First-principles data

Q: What does r2SCAN+U give for Ni2SnO4 (Fd-3m)?
A: The net magnetization is 0.0 μB per atom.

Q: What does DFT-r2SCAN give for the (001) surface of FeRh6B3 (Cm)?
A: The E_surf is 2.2 J/m^2.

Task: estimate the DFT-r2SCAN result for monoclinic Cu11Mn13O32 (C2/m, no. 12).
Answer: largest atomic magnetic moment 3.32 Bohr magnetons, J_s 0.78 T and E(lowest non-FM order) − E(FM) -24 meV per magnetic atom

Task: estimate the r2SCAN+rVV10 result for orthorhombic silicon monoselenide (Pnma, no. 62).
Answer: average volume per atom 22 A^3/atom

Q: What does DFT-r2SCAN give for the (10-11) hexagonal V2RhC surface (P63/mmc, no. 194)?
A: The E_surf is 2.6 J/m^2.

Task: estimate the DFT-r2SCAN result for Ca2Sb (I4/mmm).
Answer: net magnetization 0.0 μB per atom

Task: estimate the r2SCAN+rVV10 result for rhombohedral AlSbO3 (R-3, no. 148).
Answer: average volume per atom 14 A^3/atom

Task: estimate the DFT-r2SCAN result for triclinic CuZn3InS5 (P1, no. 1).
Answer: average volume per atom 20 A^3/atom

Q: What does r2SCAN+rVV10 give for rhombohedral CdMnTe2 (R3m, no. 160)?
A: The largest atomic magnetic moment is 4.37 Bohr magnetons, the J_s is 0.00 T and the E(lowest non-FM order) − E(FM) is -54 meV per magnetic atom.

Q: What does optB86b-vdW give for rhombohedral Bi2Sn3Se6 (R-3m, no. 166)?
A: The E_f is -0.4 eV atom⁻¹.

Q: What does G0W0 from HSE06 give for Ni2SiO4 (Fd-3m)?
A: The G0W0/HSE06 lowest spin-allowed direct bandgap is 6.45 eV, the CBM spin splitting ΔE_CBM (G₀W₀/HSE06) is 0.00 eV, the G₀W₀(HSE06) fundamental gap is 6.45 eV and the valence band edge spin splitting (HSE06+G0W0) is 0.00 eV.

Task: estimate the DFT-r2SCAN result for trigonal ordered Hf0.5Zr1.5C (P-3m1, no. 164).
Answer: average volume per atom 17 A^3/atom

Task: estimate the GW (G0W0 from HSE06) result for tetragonal LaBi2O4Br (P4/mmm, no. 123).
Answer: calculated band gap E_g 2.7 eV

Task: estimate the DFT-r2SCAN result for orthorhombic TiMo3Mn2B4 (Amm2, no. 38).
Answer: bulk elastic modulus 249 GPa

Q: What does DFT-r2SCAN give for CsVN2 (Fd-3m)?
A: The average volume per atom is 18 A^3/atom.

Q: What does G0W0 from HSE06 give for tetragonal thorium oxytelluride (P4/nmm, no. 129)?
A: The min. E_g^dir (G0W0, HSE06 start) is 2.09 eV and the G0W0 offset of the lowest direct gap above the band gap (HSE06 starting point) is 0.00 eV.
In experiments on it, the optical gap is 1.45 eV (at an unstated temperature, by optical absorption, on a single crystal).

Task: estimate the DFT-r2SCAN result for Ti4TaRe (P4/mmm).
Answer: E_f -0.1 eV atom⁻¹

Task: estimate the r2SCAN+rVV10 result for KCu2TaSe4 (Ama2).
Answer: E_f -0.8 eV atom⁻¹

Q: What does PBEsol+DMFT at 600 K with a fixed double counting, paramagnetic give for Ti3ZnN (Cmcm)?
A: The paramagnetic DMFT band gap is 0.0 eV, the mass enhancement m*/m from DFT+DMFT is 1.18, the γ per formula unit (DMFT) is 11.1 mJ/(mol K²), the maximum instantaneous local moment along a single axis (DMFT) is 1.62 Bohr magnetons and the largest long-lived local moment of the paramagnet along a single axis from dynamical mean-field theory is 0.15 Bohr magnetons.

Q: What does DFT-r2SCAN give for Co3Ni2 (R-3m)?
A: The average volume per atom is 11 A^3/atom.

Task: estimate the a test of r2SCAN+U's magnetic order (no splitting calculated) result for orthorhombic V3MoO6 (Pna21, no. 33) (remark: not an altermagnet).
Answer: mean altermagnetic spin-splitting energy calculated with the HSE06 hybrid functional 0.000 eV

Q: What does r2SCAN+rVV10 give for orthorhombic La2Ti3O8I2 (Pbcn, no. 60)?
A: The D_calc is 5.27 g/cm³, the ΔE vs. competing phases is 93 meV/atom and the cohesive energy of the solid is 6.44 eV atom⁻¹.

Task: estimate the r2SCANh result for monoclinic Rb4As2S5 (Cc, no. 9) (remark: the crystal is unstable).
Answer: energy liberated on incorporation of O2 5.64 eV per molecule

Q: What does DFT-r2SCAN give for monoclinic Y4Ni2Zn3 (P2/m, no. 10)?
A: The bulk elastic modulus is 67 GPa.

Q: What does r2SCAN+U give for fresnoite-type Cs2V3O8 (remark: the magnetic order is undecided)?
A: The net magnetization is 0.1 μB per atom.

Task: estimate the r2SCAN+U result for monoclinic Ba2CoO4 (P21/c, no. 14).
Answer: D_calc 5.56 g/cm³ and ΔE vs. competing phases -19 meV/atom

Task: estimate the r2SCAN+rVV10 result for orthorhombic TiSbTe (Immm, no. 71).
Answer: D_calc 7.16 g/cm³, cohesive energy of the solid 4.02 eV atom⁻¹ and Fermi-level density of states 0.146 per eV per atom

Q: What does a learned potential (on structures that it relaxed and DFT didn't) give for orthorhombic Li5PS4Cl2 (Amm2, no. 38) (ion: Li, by: vacancy, directions: 1)?
A: The MLIP migration energy for vacancy-mediated Li diffusion along the most favorable pathway is 0.13 eV.

Q: What does r2SCAN+rVV10, quasi-harmonic to first order give for monoclinic Ba2Bi2O2Te3 (C2/m, no. 12)?
A: The direction-averaged linear expansion coefficient α_L(300 K) computed with the r2SCAN functional is 15.4 10⁻⁶/K, the r2SCAN average linear TEC in the range 300–1000 K is 15.7 10⁻⁶/K, the Grüneisen γ (300 K, r²SCAN) is 1.25 and the isochoric temperature derivative of pressure at 300 K from r2SCAN is 1.62 MPa/K.

Q: What does derived from G0W0 with the Bethe-Salpeter equation (from r2SCAN) and from G0W0 from r2SCAN give for GaSI (Pnnm)?
A: The S_1 exciton binding energy normalized to the lowest direct G₀W₀ bandgap is 10.1 %.

Q: What does DFT-HSE06 give for orthorhombic Ba2ZnAs2 (Ibam, no. 72)?
A: The calculated direct gap E_g^dir is 1.33 eV and the calculated fundamental gap including spin–orbit effects is 1.11 eV.

Q: What does DFT-r2SCAN give for trigonal Fe2Co3Ga (P-3m1, no. 164)?
A: The largest atomic magnetic moment is 3.04 Bohr magnetons, the J_s is 1.70 T, the magnitude of the spin polarisation P at the Fermi energy is 68 % and the E(lowest non-FM order) − E(FM) is 107.9 meV per magnetic atom.